First-principles data

Pb3 Se4 Sn1 (space group R-3m) by DFT-r2SCAN -> V/N 28.9 A^3/atom
ZnMg2 (space group I4/mcm) by HSE12s+SOC -> V/N 20.3 A^3/atom
Li2SbTe (space group Amm2) by DFT-r2SCAN -> V/N 24.9 A^3/atom
LuNi4Al (space group F-43m) by PET-OMat-S (machine-learned potential) -> V/N 13.3 A^3/atom
ordered Sr₀.₂₅Ca₀.₇₅S (space group P4/mmm) by SCAN -> V/N 24.3 A^3/atom
Bi2 Ca1 Mg2 (space group P-3m1), +0.75% biaxial strain in the (0001) plane by DFT (LDA) -> V/N 28.9 A^3/atom; vs measured: unstrained Bi2 Ca1 Mg2 (P-3m1): volume 29.76 Å³/atom (diffraction)
Mg1 Pt2 Sn1 (space group I4/mmm) by DFT (LDA) -> V/N 16.3 A^3/atom
Mg1 Sn2 (space group R32) by DFT-PBEsol -> V/N 24.6 A^3/atom
NaFeS3 (space group R-3), -1% biaxial strain in the (0001) plane by DFT-r2SCAN -> V/N 18.9 A^3/atom
CsCl-type PdIn, -2% biaxial strain in the (111) plane by TM -> V/N 16.8 A^3/atom
Ba4Se3Te (space group I4/mmm), -0.5% uniaxial strain along [110] by DFT-r2SCAN -> V/N 38.5 A^3/atom
ordered Hf₁.₅Zr₀.₅Sn (space group P-4m2) by DFT-r2SCAN -> V/N 22.5 A^3/atom
Cu1 Se2 Tl1 (space group I-42d) by r2SCAN+SOC -> V/N 25.5 A^3/atom; vs measured: volume 24.81 Å³/atom (diffraction)
As1 P2 Ta3 (space group Fdd2) by GAM -> V/N 15.4 A^3/atom
Mg3 Pd4 Ta1 (space group P4/mmm) by HSEsol -> V/N 15.3 A^3/atom
Al2 Ni1 (space group P-62m) by AM05 -> V/N 13.1 A^3/atom